Calculated properties

Crystal, Space group, Method, V/N [A^3/atom], experiment
rock-salt zirconium mononitride, Fm-3m, r²SCAN, 12.1, volume = 11.99 Å³/atom (diffraction)